Simulation summary

H (P63/mmc) by HSE06+D3 (remark: without LO-TO splitting) → top optical phonon 4382 cm-1
Sn2GeSiO8 (C2/m) by HSE06 → calculated band gap 3.5 eV
Y4O (Pm-3m) by LDA (VWN) → density of states within about 0.4 eV of the Fermi level 1.163 states/eV per atom
ZnZr2Sn (I4/mmm) by LDA → volume 19 Å³/atom
A15 Nb3Rh, uniaxial [110] strain of -1% by r2SCAN+SOC → density of states within about 0.2 eV of the Fermi level 0.662 states/eV per atom, energy relative to the unstrained cell 1.203 meV/atom, uniaxial stress, positive in tension -2.199 GPa
Cs2Li4Br5Cl (I-42m), at a pressure of 0.5 GPa by PET-OMat-S+D3(BJ) (machine-learned potential) → lowest optical phonon at the zone centre (negative if imaginary) 52.06 cm⁻¹
Ge4As7N (R3) by vdW-DF-cx → density of states within about 0.4 eV of the Fermi level 0.394 states/eV per atom
In2SnSi3O11 (P1) by SevenNet-l3i5+D3(BJ) (machine-learned potential) → energy of formation -2.1 eV/atom
YAgZrS4 (Imma) by PBEsol → mean electron mass 0.26 m_e
NiS2 (Pnnm) by PBEsol → volume 14 Å³/atom; vs experiment: NiS2 (Pa-3): volume = 15.32 Å³/atom (295 K, diffraction)
Ba2PbF6 (Immm), (010) in-plane biaxial strain of -0.8% by SevenNet-l3i5+D3(BJ) (machine-learned potential) → volume 19 Å³/atom
La3In2 (Immm), -3.6% biaxial strain in the (010) plane, other dimensions held by PBEsol → lowest optical phonon at the zone centre (negative if imaginary) -41.77 cm⁻¹
ordered Cs0.8K0.2H (R-3m) by PBEsol → energy of formation -0.2 eV/atom
Pb4CdSTe4 (R-3m) by r2SCAN (remark: without LO-TO splitting) → top optical phonon 188 cm-1
Au2CdGeTe4 (I-4) by SevenNet-l3i5 (machine-learned potential) → shear modulus (Hill average) 10.06 GPa, Young's modulus (Hill average) 28.04 GPa, elastic constant C11 51.99 GPa, elastic constant C12 39.65 GPa, elastic constant C13 40.00 GPa, elastic constant C33 52.44 GPa
ordered Ga0.8Al0.2N (I-4) by PBEsol → static permittivity 10
Cd4SSe2Te (R3m), on the lattice of Hg4SSe2Te by PBEsol → lowest optical phonon at the zone centre (negative if imaginary) 26.00 cm⁻¹
WNiCu2 (P4mm) by MACE-MPA-0 (machine-learned potential) → lowest optical phonon at the zone centre (negative if imaginary) 99.84 cm⁻¹
AgSbF4 (P4/mmm) by SevenNet-l3i5 (machine-learned potential) (remark: without LO-TO splitting) → top optical phonon 336 cm-1
ScAl2BN4 (Pm) by PBEsol (remark: doubtful: the cell and its end members may not have kept one structure) → energy of mixing from ScAl3N4 and ScB3N4 in the Pm structure 154.1 meV/atom
MgZrAuPd (F-43m) by HSE06 → volume 18 Å³/atom
Ti5Co (Cmmm) by MACE-MPA-0 (machine-learned potential) → volume 15 Å³/atom
Sc2In2Ga3N7 (R3m) by optPBE-vdW → hole mass (harmonic mean over directions) 0.596 m_e
Cu2GaZn3 (P-4m2), at the lattice parameters of Cu2GaAl3 by r2SCAN → resistivity times mean free path, ρλ (along c) 7.871 10⁻¹⁶ Ω m²